Calculated properties

Crystal	Symmetry	Case	Functional	Remark	Result	experiment
rhombohedral HgZn₅S₄Te₂	R3	-	GLLB-SC	-	electron effective mass m* 0.15 mₑ	-
NbPdCu4	F-43m	-	DFT-PBEsol	-	ρ(300 K) 45.7 micro-ohm cm	-
tetragonal NaLi₂AgI₄	I4̄2m	-4.5% uniaxial strain along [110]	optB88-vdW	-	average volume per atom 36.0 Å3/atom	-
monoclinic ScPSe₃	P2₁/m	-	PET-OMAD-S+D3(BJ) (machine-learned potential)	-	E_form -0.82 eV/atom	-
monoclinic Hg₂CdSeTe₂	Cm	-	DFT-r2SCAN	-	mean distance d_avg of the 4 nearest atoms from the Cd site 2.789 angstrom	-
monoclinic Ba₄RhAsBr₂	P2/m	-	EV93	doubtful	hole effective mass (harmonic mean over directions) 1.390 mₑ	-
hexagonal TaVCN	P6₃mc	-	DFT-PBEsol	-	compression modulus 311 GPa	-
cubic Na₃BiS₄	I4̄3m	-	DFT-HSE06	-	computed direct band gap 2.007 eV	-
rhombohedral Ba₂CuO₂I	R3̄m	-	DFT-PBEsol	-	compression modulus 44 GPa	-
tetragonal AgMg₂GaS₄	I4̄2m	-	mTASK	-	hole effective mass (harmonic mean over directions) 2.179 mₑ	-
trigonal Ca₃Se₂Te	P3̄m1	-	DFT-r2SCAN	without LO-TO splitting	ω_max(Γ) 248 cm-1	-
tetragonal ScKF₄	P4/mmm	on the lattice of ScAgF4	DFT-r2SCAN	-	total (electronic + ionic) dielectric constant 10.3	-
cubic BaPbW₂O₆	Fm3̄m	-	DFT-r2SCAN	-	average DOS within approximately ±0.4 eV of the Fermi level 0.371 states/eV per atom; highest phonon frequency at q = 0 for the cell used in the calculation 656.2 cm-1	-
tetragonal GaAlNP	P4̄m2	-	DFT (LDA)	-	average DOS within approximately ±0.2 eV of the Fermi level 0.092 states/eV per atom	-
rhombohedral Zn₂GaBiO₆	R3	-	AM05	doubtful: the gap is so narrow that the bands may be inverted	electron effective mass m* 0.16 mₑ	-
monoclinic KAlTe₂	C2	-	DFT-PBEsol	-	speed of sound (shear waves, polycrystal) 0.925 km s⁻¹; Debye temperature (elastic) 90.05 K	-
cubic Ca₃NF₃	Pm3̄m	-	DFT-PBEsol	-	average volume per atom 15.4 Å3/atom	-
YAsO3	R3m	-	DFT (LDA)	-	E_form -2.66 eV/atom	-
trigonal H₂Cd₂O₃	P3̄m1	-	DD-RSH-CAM	-	computed direct band gap 3.569 eV	-
InAlS3	R3m	+2.25% biaxial strain in the (0001) plane	DFT (LDA)	-	computed band-gap energy 1.59 eV	-
LaSc2Ga3	P4/mmm	-	vdW-DF-cx	-	E_form -0.63 eV/atom	-
cubic KLi₂Sb	Fm3̄m	-	DFT-r2SCAN	-	hole effective mass (harmonic mean over directions) 0.273 mₑ	-
trigonal TaV₂N₃	P31m	-	PET-OMAD-S (machine-learned potential)	-	lowest Γ-point phonon frequency excluding acoustic modes (imaginary reported as negative) 69.37 cm-1	-
rhombohedral BaAl₂PbO₆	R3̄	-	HISS	without LO-TO splitting	ω_max(Γ) 633 cm-1	-
Pb3CdS2Se2	R3m	-3% uniaxial strain along [11-20]	DFT-HSE06	-	lowest Γ-point phonon frequency excluding acoustic modes (imaginary reported as negative) 32.50 cm-1	-
Si2GeSn	P3m1	-3% biaxial strain in the (10-10) plane	GFN1-xTB (tight binding)	-	ΔE vs. the undeformed cell 19.08 meV per atom; mean biaxial stress (tension positive) -4.073 GPa	-
tetragonal Ti₄Ag₃Hg	I4/mmm	-	BEEF-vdW	-	computed band-gap energy 0.00 eV	-
tetragonal GaMoO₄F	P4/nmm	at 12 GPa	DFT-HSE06	-	computed band-gap energy 4.72 eV	-
scheelite-type BiAsO₄	-	-	PET-OMAD-S (machine-learned potential)	-	average volume per atom 12.7 Å3/atom	volume = 12.58 Å³/atom (diffraction)
tetragonal Ga₂Al₄P₃As₃	P4̄m2	-	DFT-HSE06	-	computed band-gap energy 1.89 eV	-
In4SiGeS2Te4	Amm2	at 1 GPa	DFT-PBEsol	-	computed band-gap energy 0.00 eV	-
trigonal HgMg₃Se₃Te	P3m1	+2.4% biaxial strain in the (11-20) plane, other dimensions held	r²SCAN+D3(BJ)-ATM	-	computed band-gap energy 0.83 eV	-